Simulation summary

ZnN (F4̄3m, No. 216), in the unit cell of CoN
functional: DFT (PBEsol)
N(E) within ~0.2 eV of EF: 0.596 states/eV per atom
average Fermi velocity: 5.551 10⁵ m/s

AuCsCl₆ (R3̄, No. 148)
functional: DFT (PBEsol)
formation energy from the elements: -0.69 eV atom⁻¹

ordered CsBa₀.₅Sr₀.₅Cl₃ (P4/m, No. 83)
functional: rSCAN
remark: doubtful: it includes the strain energy of another functional's geometry
formation energy from the elements: -2.59 eV atom⁻¹

A15 PtMo₃
functional: SG4
atomic volume: 15.2 Å3/atom
lab value: volume = 15.50 Å³/atom (diffraction)

β-Ni₄Mo
functional: LDA (VWN)
N(E) within ~0.4 eV of EF: 1.061 states/eV per atom

LaCsSSe (R3m, No. 160)
functional: DFT (PBEsol)
effective mass of electrons: 0.55 mₑ

Cu₄PdCa (F4̄3m, No. 216), in the unit cell of CaPdAg₄
functional: hybrid DFT (HSE06)
min. optical phonon freq. at Γ (imag. as negative): -54.08 cm-1

In₃ZnAsS₄ (P1, No. 1)
functional: PBEsol+D3
effective mass of electrons: 0.13 mₑ

Rh₂Ta (Cmmm, No. 65), biaxial ε∥ = +0.8%, (001) plane
functional: HSEsol+SOC
atomic volume: 14.6 Å3/atom

B₄P₂AsSb (R3m, No. 160)
functional: DFT (r2SCAN)
atomic volume: 13.7 Å3/atom

MgCdSe2 (R3m)
functional: PET-OMAD-S+D3(BJ) (machine-learned potential)
energy relative to the P4̄m2 phase: 0.29 meV atom⁻¹

ordered In₀.₂₅Al₀.₇₅As₀.₂₅Sb₀.₇₅ (Cm, No. 8), biaxial ε∥ = +3%, (001) plane
functional: DFT (r2SCAN)
strain-induced change in total energy: 15.73 meV atom⁻¹
direction-averaged in-plane stress σip (positive for tension): 2.809 GPa